| crystal | symmetry | system | functional | calculated band gap [eV] | experimental value |
|---|---|---|---|---|---|
| double perovskite Cs2AgInF6 | - | (110) face, 12.7 Å thick film | HSE06@PBE | 4.14 | - |
| CdZn3O4 | Amm2 | - | DFT-LDA | 0.29 | CdZn3O4 (alloy, P63mc): band gap 2.46 eV (film, near-band-edge luminescence) |
| ScInN2 | No. 12 | - | GGA-PBEsol | 1.42 | - |
| TiSeTe | No. 156 | atomically thin sheet, 1 ML | PBE+D3(BJ) | 0.00 | - |
| LaTaO4 (lanthanum tantalate) | No. 12 | - | HSEsol | 5.10 | - |
| Cs3Rb3Cl3IBr2 | No. 35 | - | GGA-PBEsol | 4.11 | - |
| Ba4SeS3 | No. 221 | - | GGA-PBE | 2.17 | - |
| NaCl-type barium oxide | - | (110) face, 11.9 Å thick film | HSE06@PBE | 2.84 | bulk BaO (Fm-3m): band gap 4.2 eV (single crystal) |
| NaSnN | No. 186 | (11-20) face, 8.3 Å thick film | GGA-PBEsol | 0.61 | - |
| InGaAl2N4 | No. 156 | (11-20) face, 6.5 Å thick film | HSE06@PBE | 2.40 | - |
| MoSSe | No. 156 | atomically thin sheet, 1 ML | SCAN | 1.77 | MoSSe (P3m1): band gap 1.96 eV (film, 1 layer, 13 K, scanning tunnelling spectroscopy) |
| BaCaMoWO8 | No. 82 | - | GGA-PBE | 3.75 | - |
| gallium-I | - | (001) face, 11.6 Å thick film | GGA-PBE | 0.00 | bulk Ga (Cmce): band gap 0 eV (a metal, no gap) |
| K3NaTe2O6 | No. 147 | - | DFT-LDA | 3.44 | - |
| HgMg3Zn2S4Se2 | Cm | - | r²SCAN | 1.79 | - |
| Al2InGa3N6 | No. 157 | - | HSE06@PBE | 3.36 | - |
| Pb2SSe | No. 123 | - | HSEsol | 0.69 | PbS0.5Se0.5 (alloy, Fm-3m): band gap 0.33 eV (300 K) |
| GeSiO4 | No. 14 | (010) face, 8.7 Å thick film | r²SCAN | 3.41 | - |
| MgCdZn2Ge2O8 | No. 44 | - | RPBE | 1.41 | - |
| HfWN2 | P-6m2 | (11-20) surface, 7.4 Å film | r²SCAN | 0.00 | - |
| GaPO4 (gallium phosphate) | No. 20 | - | HSE06@PBE | 6.71 | GaPO4 (P3121): band gap 7.1 eV |
| In3Al2PAs4 | No. 8 | (010) face, 8.4 Å thick film | HSE03 | 1.78 | - |
| Ta4Nb2CN2 | No. 5 | - | r²SCAN | 0.00 | - |
| rhombohedral chromium tribromide | - | atomically thin sheet, 1 ML | r²SCAN+rVV10 | 2.17 | bulk CrBr3 (R-3): optical gap 1.48 eV (1.6 K, photoluminescence) |
| GaAl2P3 | No. 156 | (11-20) face, 7.7 Å thick film | GGA-PBE | 1.33 | - |
| Mg4SnSi3N8 | No. 160 | - | HSE | 2.04 | - |
| SrAl4 | - | (100) film, about 9 Å thick | MS2 | 0.00 | - |
| Al2CTe | No. 160 | - | GGA-PBEsol | 0.00 | - |
| m-hafnium oxide | - | (010) face, 5.2 Å thick film | SCAN | 2.36 | bulk HfO2 (monoclinic, P21/c): band gap 6.0 eV (approximate) |
| As2Se3 (arsenic triselenide) | No. 166 | atomically thin sheet, 3-layer-thick film | HSE06+D3(BJ) | 0.75 | bulk As2Se3 (amorphous): optical gap 1.76 eV (Tauc plot) |
| Ti3CrMo2N6 | No. 174 | - | RPBE | 0.00 | - |
| zinc-blende ZnSe | F-43m | (110) surface, 18.3 Å film | HSE06@PBE | 2.44 | bulk ZnSe (F-43m): band gap 2.58 eV (298 K) |